ordered Cs0.5Na0.5VSi2O6 in C2/m, #12, temperature: 300 by Boltzmann equation in the hybrid HSE06 (remark: without scattering by spins) -> mean lattice thermal conductivity at 300 K by the Boltzmann equation in HSE06 10.50 W/(m K), lattice thermal conductivity in its worst direction at 300 K by the Boltzmann equation in HSE06 1.60 W/(m K), ratio of the best direction's lattice thermal conductivity to the worst's at 300 K by the Boltzmann equation in HSE06 9.66
Y5Ni2Rh3 in R-3m, #166 by r2SCAN meta-GGA (remark: the magnetic order is undecided) -> largest atomic moment 0.26 μB, magnetisation 0.00 T, size of the spin polarisation at Fermi level 0.00 %, lead of parallel spins over the best other order -3 meV per magnetic atom
CdBe4Te5 in I-4m2, #119, temperature: 300 by Boltzmann equation in r²SCAN+rVV10 -> mean lattice thermal conductivity at 300 K by the Boltzmann equation in r2SCAN 10.92 W/(m K), lattice thermal conductivity in r2SCAN with dispersion forces at 300 K in the worst direction 5.25 W/(m K), ratio of the lattice thermal conductivity in r2SCAN with dispersion forces at 300 K in the best direction to that in the worst 2.6, mean width of the phonons, as a share of their frequency, in r2SCAN with dispersion forces at 300 K 0.6 %, share of the lattice thermal conductivity that is tunnelling between modes at 300 K by the Boltzmann equation in r2SCAN 0.75 %
Cd2ZnAs2 in I4_1/acd, #142 by HSE06 hybrid DFT -> calculated band gap 0.42 eV
Cr3Rh2O12 in P2_1/c, #14 by r²SCAN+U -> magnetic moment 0.00 μB per atom
MnScO3 in P63cm by Boltzmann equation in r²SCAN+U -> share of the lattice thermal conductivity that is tunnelling between modes at 300 K by the Boltzmann equation in r2SCAN+U 8.53 %, mean width of the phonons, as a share of their frequency, at 300 K by the Boltzmann equation in r2SCAN+U 1.95 %
Na3VOS3 in Cmc21 by HSE06 hybrid DFT -> volume 21.3 Å³ per atom; vs measured: volume 21.35 Å³/atom (diffraction)
InAl2BiSb2 in Imm2, #44 by HSE06 hybrid DFT -> calculated band gap 0.81 eV